TiHfS3Se (No. 156); PBE+D3(BJ); theoretical density: 5.321 g cm⁻³; avg. NN distance rNN: 2.495 Å; a: 3.520 Å; c: 11.68 Å; average nearest-neighbor distance at the 6-coordinate Hf site: 2.520 Å
cobalt monogermanide (No. 166); GGA-PBEsol; theoretical density: 8.896 g cm⁻³; avg. NN distance rNN: 2.429 Å; a: 2.794 Å; c: 10.90 Å; average nearest-neighbor distance at the 12-coordinate Ge site: 2.612 Å [expt.: CoGe (Ni3Sn4 type, C2/m): density = 8.24 g/cm³ (pycnometric)]
B1 vanadium monocarbide; GGA-PBE; theoretical density: 5.817 g cm⁻³; avg. NN distance rNN: 2.079 Å; a: 4.158 Å; average nearest-neighbor distance at the 6-coordinate C site: 2.079 Å [expt.: density = 5.77 g/cm³ (face-centred cubic), a = 4.18 Å (NaCl type)]
NbTa3 (P4/mmm); GGA-PBEsol; theoretical density: 14.97 g cm⁻³; avg. NN distance rNN: 2.840 Å; a: 4.632 Å; c: 3.286 Å; average nearest-neighbor distance at the 8-coordinate Ta site: 2.840 Å
Hf2S3Se (Cm); PBE+D3(BJ); theoretical density: 6.656 g cm⁻³; avg. NN distance rNN: 2.546 Å; a: 12.43 Å; lattice constant b: 3.537 Å; c: 6.126 Å; ∠(a, c) of the conventional cell: 99.69 deg
C2Si (No. 156); GGA-PBE; theoretical density: 3.202 g cm⁻³; avg. NN distance rNN: 1.726 Å; a: 2.942 Å; c: 7.212 Å; average nearest-neighbor distance at the 4-coordinate C site: 1.782 Å
Mg5Ge3O8 (No. 8), 1 GPa; rev-vdW-DF2; theoretical density: 4.280 g cm⁻³; avg. NN distance rNN: 1.982 Å; average nearest-neighbor distance at the 4-coordinate Mg site: 2.102 Å
β-cupric pyrophosphate (No. 12); GGA-PBE; theoretical density: 3.877 g cm⁻³; avg. NN distance rNN: 1.611 Å; a: 7.188 Å; lattice constant b: 8.247 Å; c: 4.677 Å; ∠(a, c) of the conventional cell: 111.6 deg [expt.: Cu2P2O7 (C2/c): density = 4.15 g/cm³]
Cs2PtI6 (Fm-3m); GGA-PBEsol; theoretical density: 5.652 g cm⁻³; avg. NN distance rNN: 2.968 Å; a: 11.28 Å; average nearest-neighbor distance at the 6-coordinate Pt site: 2.676 Å [expt.: a = 11.158 Å (diffraction)]
body-centered cubic elemental silver; LDA; theoretical density: 11.10 g cm⁻³; avg. NN distance rNN: 2.758 Å; a: 3.184 Å; shortest interatomic distance involving Ag: 2.758 Å [expt.: Ag (phase not stated): density = 10.5 g/cm³ (293 K, cubic)]
LiCuTa2O6 (No. 146); GGA-PBE; theoretical density: 7.908 g cm⁻³; avg. NN distance rNN: 1.972 Å; a: 5.221 Å; c: 14.10 Å; average nearest-neighbor distance at the 3-coordinate Cu site: 2.024 Å
Li2GaBO4 (C2/m); GGA-PBEsol; theoretical density: 3.272 g cm⁻³; avg. NN distance rNN: 1.616 Å; a: 10.74 Å; lattice constant b: 3.276 Å; c: 4.831 Å; ∠(a, c) of the conventional cell: 109.0 deg
Ni6SbS2 (No. 107); LDA; theoretical density: 7.939 g cm⁻³; avg. NN distance rNN: 2.245 Å; a: 3.571 Å; c: 17.65 Å; average distance from the S site to its first coordination shell: 2.298 Å
RbAgS (I4/mmm); GGA-PBE; theoretical density: 3.293 g cm⁻³; avg. NN distance rNN: 2.688 Å; a: 11.66 Å; c: 6.686 Å; average nearest-neighbor distance at the 2-coordinate S site: 2.359 Å
CdI2-type magnesium dichloride; rVV10; theoretical density: 2.360 g cm⁻³; avg. NN distance rNN: 2.522 Å; a: 3.657 Å; c: 5.786 Å; average nearest-neighbor distance at the 6-coordinate Mg site: 2.522 Å [expt.: a = 3.641, c = 5.927 Å (diffraction); MgCl2 (R-3m): density = 2.3 g/cm³ (298 K)]
Ga4AlAsSb4 (No. 8); GGA-PBE; theoretical density: 5.009 g cm⁻³; avg. NN distance rNN: 2.616 Å; a: 14.36 Å; lattice constant b: 4.338 Å; c: 10.62 Å; ∠(a, c) of the conventional cell: 119.5 deg
MgCoPCl (I-4m2); GGA-PBE (remark: not the ground state); theoretical density: 3.430 g cm⁻³; avg. NN distance rNN: 2.403 Å; a: 4.893 Å; c: 12.11 Å; average nearest-neighbor distance at the 5-coordinate Co site: 2.504 Å
CoMn (No. 166); GGA-PBEsol; theoretical density: 9.393 g cm⁻³; avg. NN distance rNN: 2.415 Å; a: 2.415 Å; c: 11.96 Å; average nearest-neighbor distance at the 12-coordinate Mn site: 2.424 Å
Li3TaNb2O9 (No. 65); GGA-PBEsol; theoretical density: 4.847 g cm⁻³; avg. NN distance rNN: 2.013 Å; a: 5.518 Å; lattice constant b: 16.84 Å; c: 3.919 Å; average nearest-neighbor distance at the 12-coordinate Li site: 2.763 Å
Au2O (Pn-3m); GGA-PBEsol; theoretical density: 13.28 g cm⁻³
TiTaNbC3 (No. 156); GGA-PBE; theoretical density: 9.085 g cm⁻³; avg. NN distance rNN: 2.208 Å
Ba3HfTi2O9 (No. 99); GGA-PBEsol; theoretical density: 6.922 g cm⁻³; avg. NN distance rNN: 2.160 Å; a: 4.062 Å; c: 12.07 Å; average nearest-neighbor distance at the 6-coordinate Hf site: 2.061 Å
Pb4SSeTe2 (Fmmm); GGA-PBE; theoretical density: 7.764 g cm⁻³; avg. NN distance rNN: 3.106 Å; a: 8.932 Å; lattice constant b: 12.74 Å; c: 17.97 Å
IrPdGeSi (No. 6); LDA; theoretical density: 11.31 g cm⁻³; avg. NN distance rNN: 2.420 Å; a: 5.471 Å; lattice constant b: 3.525 Å; c: 6.083 Å; ∠(a, c) of the conventional cell: 90.10 deg
CaY2CrO6 (No. 148); GGA-PBEsol; theoretical density: 4.880 g cm⁻³; avg. NN distance rNN: 2.015 Å; a: 5.682 Å; c: 13.36 Å; average nearest-neighbor distance at the 6-coordinate Y site: 2.296 Å
MgZnO2 (No. 8); GGA-PBEsol; theoretical density: 4.274 g cm⁻³; avg. NN distance rNN: 1.966 Å
Ru5Ni (No. 164); GGA-PBE; theoretical density: 11.64 g cm⁻³; avg. NN distance rNN: 2.617 Å; a: 2.710 Å; c: 25.29 Å; average nearest-neighbor distance at the 12-coordinate Ni site: 2.649 Å
CoNbAl6 (C2/m); LDA; theoretical density: 4.554 g cm⁻³; avg. NN distance rNN: 2.608 Å; a: 8.939 Å; lattice constant b: 3.775 Å; c: 7.434 Å; ∠(a, c) of the conventional cell: 114.2 deg
Sn2S3Se (No. 8), P3m1 configuration; PBE+D3(BJ); theoretical density: 4.929 g cm⁻³; avg. NN distance rNN: 2.609 Å
MoWSb2 (No. 164); GGA-PBE; theoretical density: 10.01 g cm⁻³; avg. NN distance rNN: 2.727 Å; a: 4.384 Å; c: 5.218 Å; average nearest-neighbor distance at the 8-coordinate Mo site: 2.790 Å
Hf2Si2PBr (No. 99); GGA-PBE; theoretical density: 8.017 g cm⁻³; avg. NN distance rNN: 2.663 Å; a: 3.577 Å; c: 8.483 Å; average nearest-neighbor distance at the 5-coordinate Br site: 2.848 Å
P-gold monobromide; PBE+D3(BJ); theoretical density: 8.419 g cm⁻³; avg. NN distance rNN: 2.485 Å; a: 4.205 Å; c: 12.36 Å; average nearest-neighbor distance at the 2-coordinate Br site: 2.485 Å [expt.: a = 4.296, c = 12.146 Å (diffraction); AuBr (tetragonal): density = 7.955 g/cm³]